Computed values

ReMo3S4Te4 (Pm, No. 6), +2.4% biaxial strain in the (001) plane, other dimensions held
functional: r2SCAN+D3(BJ)
computed energy band gap: 0.00 eV

Sr2BiTaO6 (strontium bismuth tantalum oxide) (Pmm2, No. 25)
functional: DFT-HSE06
computed energy band gap: 2.68 eV

ordered W0.5Mo0.5O3 (P4cc, No. 103), -2.25% biaxial strain in the (001) plane
functional: mBJ
computed energy band gap: 1.84 eV

SnZnSe2, sheet
functional: HSE06@PBE
computed energy band gap: 2.02 eV

W2TiMoSe8 (tungsten titanium molybdenum selenide) (Pmm2, No. 25), +2% biaxial strain in the (010) plane
functional: r2SCAN+D3(BJ)
computed energy band gap: 0.00 eV

intermetallic LaTiGa4 (P6/mmm, No. 191), on the lattice of SrTiGa4
functional: DFT-PBE
computed energy band gap: 0.00 eV

Hf3Zr (Pmm2), at 0.5 GPa
functional: DFT-PBE
computed energy band gap: 0.00 eV

MnTe (P63/mmc), -1.5% biaxial strain in the (0001) plane
functional: DFT-r2SCAN
remark: doubtful: the result may owe much to the strain of another method's geometry
computed energy band gap: 0.00 eV
measured: MnTe (P63/mmc): band gap 1.3 eV (roughly, an indirect gap, at liquid-helium temperature, on a bulk sample)

magnesium dibromide (R-3m, No. 166)
functional: GW (G0W0@PBEsol)
computed energy band gap: 6.50 eV
measured: MgBr2 (P-3m1): band gap 8.2 eV

Mg4CdHgAs4 (Pm)
functional: DFT-PBEsol
remark: doubtful: the gap is so narrow that the bands may be crossed or inverted
computed energy band gap: 0.12 eV

Ca3Hf3Cd2C2 (calcium hafnium cadmium carbide) (P-4m2, No. 115), -3% biaxial strain in the (001) plane
functional: DFT-r2SCAN
computed energy band gap: 0.00 eV

Sn2VTaS6TeSe (P3m1, No. 156), +0.8% biaxial strain in the (0001) plane
functional: DFT-r2SCAN
computed energy band gap: 0.00 eV